Calculations on the GaP (1 1 0) surface (7.7 Å film) with HSE06@PBE yield a theoretical VBM–CBM gap of 1.9 eV. Measurements on bulk GaP (zincblende, F-43m) find a band gap of 2.25 eV (300 K).

Calculations on GeSb2Se2Te2 (No. 160) with HSE06 hybrid DFT (remark: doubtful: the step to a band edge, which was taken from another method's bands, may not hold here) yield a theoretical VBM–CBM gap of 0.7 eV.

Calculations on the GeNi3PdSi (0 1 0) surface (No. 11) (7.5 Å film) with DFT-LDA yield a theoretical VBM–CBM gap of 0.0 eV.

Calculations on BrClLi2 (No. 156) with HSE06 hybrid DFT yield a theoretical VBM–CBM gap of 6.4 eV.

With HSE06@PBE, we obtain for GeO4Si (No. 113) a theoretical VBM–CBM gap of 5.0 eV.

With DFT (PBEsol), we obtain for Hf3Ru3BiAs2 (P3) a theoretical VBM–CBM gap of 0.0 eV.

With HSE06@PBE, we obtain for Ag2CO3 (P21/m) a theoretical VBM–CBM gap of 1.8 eV. When it is measured, the band gap is 2.5 eV (monoclinic).

Calculations on the (110) surface of zinc-blende InAs (F-43m) (10.9 Å film) with HSE06+D3(BJ) yield a theoretical VBM–CBM gap of 1.2 eV. Experimentally, bulk InAs (sphalerite, F-43m) has a band gap of 0.36 eV (at Γ).

With revTPSS, we obtain for AlAsO4 (No. 82) a theoretical VBM–CBM gap of 4.7 eV.

With PBE+D3, we obtain for a freestanding sheet of In2SSe (No. 164) (1 layer) a theoretical VBM–CBM gap of 1.6 eV.

With DFT (PBE), we obtain for the GeSiTi2 (0 1 0) surface (No. 187) (7.0 Å film) a theoretical VBM–CBM gap of 0.0 eV.

Calculations on GaInO3 (No. 146) with DFT (PBEsol) yield a theoretical VBM–CBM gap of 1.6 eV. Experiment gives GaInO3 (β-Ga2O3 type, C2/m) a band gap of 3.3 eV (approximate).

With HSE06@PBE, we obtain for the Al4AsP2Sb (0 1 0) surface (No. 8) (4.1 Å film) a theoretical VBM–CBM gap of 2.7 eV.

With PBE+D3(BJ), we obtain for a freestanding sheet of PtSe4Zr (No. 10) (4 layers) (remark: doubtful: the cells may differ in a second way, such as a distortion that only some of them made, so their differences needn't come from the stated change) a theoretical VBM–CBM gap of 0.2 eV.

With HSE06 hybrid DFT, we obtain for AlGaLa2O6 (No. 148) a theoretical VBM–CBM gap of 6.0 eV.

With DFT (PBEsol), we obtain for HfTa (R-3m) a theoretical VBM–CBM gap of 0.0 eV.

With HSE06@PBE, we obtain for the (10-10) surface of wurtzite MgTe (P63mc) (4.0 Å film) a theoretical VBM–CBM gap of 3.6 eV. In the lab, bulk MgTe (β, wurtzite, P63mc) shows a band gap of 3.49 eV (direct).

Calculations on the AlN (11-20) surface (9.4 Å film) with vdW-DF-C09 yield a theoretical VBM–CBM gap of 3.0 eV. Measurements on bulk AlN (wurtzite, P63mc) find a band gap of 6.2 eV (300 K, direct).

With mBJ, we obtain for HfO4Ti (No. 31) a theoretical VBM–CBM gap of 3.1 eV. Experimentally, HfO4Ti (orthorhombic, Pbcn) has an optical gap of 3.42 eV (nanostructure, nanocrystalline sputtered film, allowed indirect transition, optical transmission).

Calculations on CoMnSn2 (No. 225) with DFT (PBEsol) (remark: not the ground state) yield a theoretical VBM–CBM gap of 0.0 eV.

With HSE03, we obtain for Ba2O6SnTi (No. 225) a theoretical VBM–CBM gap of 4.6 eV.

With optB88-vdW, we obtain for a freestanding sheet of BiGeSbTe4 (No. 160) (1 layer) a theoretical VBM–CBM gap of 0.5 eV. Measurements on bulk BiGeSbTe4 (trigonal, R-3m) find a band gap of 0.2 eV.

With revTPSS, we obtain for HfO8Ti2V (No. 6) a theoretical VBM–CBM gap of 0.4 eV.

With DFT (PBE), we obtain for CdMgO4Zn2 (No. 156) a theoretical VBM–CBM gap of 0.6 eV.

With HSE06@PBE, we obtain for a freestanding sheet of r-BN (No. 160) (2 layers) a theoretical VBM–CBM gap of 5.7 eV. Experimentally, BN (R3m) has an optical gap of 6.15 eV (film, 1 layer, 4 K, deep-UV reflectance contrast).

Calculations on the Al3Pt2 (0001) surface (No. 164) (10.5 Å film) with optB86b-vdW yield a theoretical VBM–CBM gap of 0.0 eV.

With revPBE, we obtain for a (100) film of MgFeF4 (about 10 Å thick ({110} on the underlying tetragonal axes), with Cl for the outermost F) a theoretical VBM–CBM gap of 0.0 eV.

With HSE06@PBE, we obtain for a thin film exposing the (110) face of InP (about 8 Å thick, with N for the outermost P) a theoretical VBM–CBM gap of 0.3 eV.

With DFT (PBE), we obtain for the o-HfO2 (0 1 0) surface (No. 29) (5.1 Å film) a theoretical VBM–CBM gap of 3.5 eV. As measured, bulk HfO2 (amorphous) has a band gap of 5.7 eV (electron energy loss spectroscopy).

Calculations on the AlAsIn2Sb2 (11-20) surface (No. 156) (9.0 Å film) with HSE03 yield a theoretical VBM–CBM gap of 1.3 eV.

With DFT (PBE), we obtain for the Si6Ti2W (1 0 0) surface (No. 12) (8.1 Å film) a theoretical VBM–CBM gap of 0.0 eV.

Calculations on the CdPt3 (1 1 1) surface (No. 221) (9.2 Å film) with DFT (PBEsol) yield a theoretical VBM–CBM gap of 0.0 eV.